How well do first-principles methods describe BaZnF4 (Cmc21)?

### Volume
| source | value | notes |
|---|---|---|
| DFT-PBE | 15.66 Å³/atom | calculated |
| LAK | 15.04 Å³/atom | calculated |
| SCAN | 14.64 Å³/atom | calculated |
| rVV10 | 15.2 Å³/atom | calculated |
| CHGNet 0.3.0 (machine-learned potential) | 15.76 Å³/atom | calculated |
| hybrid DFT (HSE06) | 15.23 Å³/atom | calculated |
| PBE0 | 15.2 Å³/atom | calculated |
| AM05 | 15.08 Å³/atom | calculated |
| DFT-PBEsol | 14.75 Å³/atom | calculated |
| BEEF-vdW | 16.04 Å³/atom | calculated |
| DFT (r2SCAN) | 14.82 Å³/atom | calculated |
| r2SCAN+D4 | 14.68 Å³/atom | calculated |
| DFT (LDA) | 13.89 Å³/atom | calculated |
| PBE+D3 | 15.26 Å³/atom | calculated |
| measured | 14.85 Å³/atom | 295 K, diffraction |
| measured | 14.83 Å³/atom | 150 K, diffraction |
| measured | 14.79 Å³/atom | 10 K, diffraction |

### Polarization
| source | value | notes |
|---|---|---|
| r2SCAN+rVV10, at 0 K, by one route | 9.2 μC/cm² | calculated |
| DFT (r2SCAN) | 10.2 μC/cm² | calculated |
| measured | 9.7 μC/cm² | spontaneous polarisation |